Computed values

Within MACE-MPA-0 (machine-learned potential), ordered AlAs₀.₅Sb₀.₅ in No. 8 (Cm configuration, 50% heteroatomic pairs) is found to have a formation energy of -0.3 eV atom⁻¹.
Within SevenNet-l3i5 (machine-learned potential), Mg2CdPAs in P3m1 (+2.4% biaxial strain in the (0001) plane) is found to have a ΔE vs. the undeformed cell of 7.745 meV per atom and a mean in-plane normal stress in the tension-positive convention of 2.342 GPa.
TaWSe₄ in No. 187 (+1.5% biaxial strain parallel to (0001), zero out-of-plane strain) was studied in PBE+D3(BJ), where its near-Fermi-level density of states (DOS, window half-width ≈ 0.2 eV) equals 0.420 states/eV per atom, its ΔE vs. the undeformed cell equals 6.106 meV per atom and its mean in-plane normal stress in the tension-positive convention equals 3.252 GPa.
NiAs-type CrSb in P63/mmc (+3.6% biaxial strain in the (10-10) plane, other dimensions held) was studied in WC, where its net magnetic moment μ equals 1.5 μ_B/atom.
antifluorite Mg₂Si was studied in revPBE+D3(BJ), where its calculated direct gap E_g,dir equals 2.168 eV. Experiment gives Mg2Si (Fm-3m) a smallest direct gap of 2.17 eV (roughly, at 77 K, by reflectivity).
Within GFN1-xTB (tight binding), WMo₂VS₈ in No. 44 (sheared by +0.75% between the [001] and [010] axes) (remark: doubtful: it relaxed to a cell whose proportions differ from the given one's by over 8%) is found to have a near-Fermi-level density of states (DOS, window half-width ≈ 0.4 eV) of 0.393 states/eV per atom, a ΔE vs. the undeformed cell of 0.019 meV per atom and a shearing stress of 0.037 GPa.
ordered In₀.₅Al₀.₅Sb₀.₇₅As₀.₂₅ in No. 160 was studied in PBE (remark: without LO-TO splitting), where its highest-frequency Γ mode without LO–TO splitting equals 336 cm⁻¹.
Within PBE, CsKH₆SnO₆ in No. 146 is found to have a volume per atom of 12 Å³/atom.
Within r²SCAN, CdAl2 in P-3m1 is found to have a lowest q = 0 optical phonon frequency ν_opt (minus sign if imaginary) of 65.06 cm⁻¹.
Within PBE, In2AlGaS6 in R3 is found to have a volume per atom of 20 Å³/atom.
NaLiNb2O6 in R3 (-0.8% biaxial strain in the (0001) plane) was studied in PBE, where its length of lattice vector a equals 5.280 angstrom, its unit-cell edge length c equals 15.17 angstrom, its mass density equals 4.240 g/cm3, its mean nearest-neighbour distance equals 1.964 angstrom, its shortest Li nearest-neighbour distance equals 2.188 angstrom and its maximum first-shell Li–neighbour separation r_max equals 2.360 angstrom.
Ag₃Zn₃Ga₂ in No. 25 was studied in r2SCAN+SOC, where its near-Fermi-level density of states (DOS, window half-width ≈ 0.2 eV) equals 0.204 states/eV per atom.
GaB₅N₄P₂ in No. 38 (external pressure of 4.5 GPa) was studied in LDA, where its calculated direct gap E_g,dir equals 0.506 eV.
A sheet of GeSe (+1.6% uniaxial strain along a shortest lattice vector) was studied in LDA, where its electron effective mass equals 0.22 mₑ.
ordered Hf₀.₂₅Zr₀.₂₅Ti₀.₅O₂ in No. 8 (sheared by +2.25% between the [010] and [100] axes) was studied in r²SCAN, where its ΔE vs. the undeformed cell equals 0.813 meV per atom and its shearing stress equals 0.856 GPa.
2H-AlP (under uniaxial strain of +2% in the [11̄00] direction, other dimensions fixed) was studied in GFN1-xTB (tight binding) (remark: without LO-TO splitting), where its highest-frequency Γ mode without LO–TO splitting equals 360 cm⁻¹.